Calculated properties

crystal, symmetry, case, lab value, method, remark, result
In, I4/mmm, "(110) surface, 4.9 Å film", -, r²SCAN, -, density of states within about 0.2 eV of the Fermi level 0.658 states/eV per atom
rhombohedral Li3Al2 (0001) surface, "R-3m, #166", 14.0 Å thin film, -, rev-vdW-DF2, -, density of states within about 0.2 eV of the Fermi level 0.438 states/eV per atom
ordered Mg0.75Cd0.25, -, "(111) film, film thickness ~13 Å", -, GGA-PBEsol, -, density of states within about 0.2 eV of the Fermi level 0.464 states/eV per atom
orthorhombic MnP, "Pnma, #62", -, ordered moment = 1.3 μB (for Mn), GGA-PBEsol, -, density of states within about 0.2 eV of the Fermi level 0.624 states/eV per atom; spin polarisation near the Fermi level -23.00 %; largest spin moment on one atom 1.308 μB
orthorhombic Pb3GeSn2 (010) surface, "Imm2, #44", 20.9 Å thin film, -, GGA-PBEsol, -, density of states within about 0.2 eV of the Fermi level 0.281 states/eV per atom
RuO2, P42/mnm, -, -, LDA, -, density of states within about 0.2 eV of the Fermi level 0.576 states/eV per atom
Rh3Al, P63/mmc, "(0001) surface, 8.6 Å film", -, BLYP, -, density of states within about 0.2 eV of the Fermi level 1.181 states/eV per atom
rhombohedral WSiC2 (11-20) surface, "R3m, #160", 9.3 Å thin film, -, GGA-PBEsol, -, density of states within about 0.2 eV of the Fermi level 0.400 states/eV per atom
WGeSi, -, "(010) film, thickness ≈ 8 Å, indexed as {001} in the underlying tetragonal cell", -, GGA-PBE, -, density of states within about 0.2 eV of the Fermi level 0.626 states/eV per atom
B19 WIr (100) surface, -, 4.4 Å thin film, -, GGA-PBEsol, -, density of states within about 0.2 eV of the Fermi level 0.862 states/eV per atom
Fe2SSe, P4mm, "sheet, 5 layers", -, LDA, doubtful, density of states within about 0.2 eV of the Fermi level 0.625 states/eV per atom
trigonal TiWCN (11-20) surface, "P3m1, #156", 8.6 Å thin film, -, GGA-PBEsol, -, density of states within about 0.2 eV of the Fermi level 0.669 states/eV per atom
HfTa2C3, P-3m1, "(10-10) surface, 11.1 Å film", -, GGA-PBE, -, density of states within about 0.2 eV of the Fermi level 0.298 states/eV per atom
trigonal WMoC (11-20) surface, "P3m1, #156", 4.6 Å thin film, -, WC, -, density of states within about 0.2 eV of the Fermi level 0.872 states/eV per atom
cubic Cu (111) surface, "Fm-3m, #225", 12.6 Å thin film, -, PBE+D3, -, density of states within about 0.2 eV of the Fermi level 0.313 states/eV per atom
fcc Co (110) surface, -, 8.6 Å thin film, -, GGA-PBEsol, -, density of states within about 0.2 eV of the Fermi level 1.125 states/eV per atom; spin polarisation near the Fermi level -72.46 %; largest spin moment on one atom 1.821 μB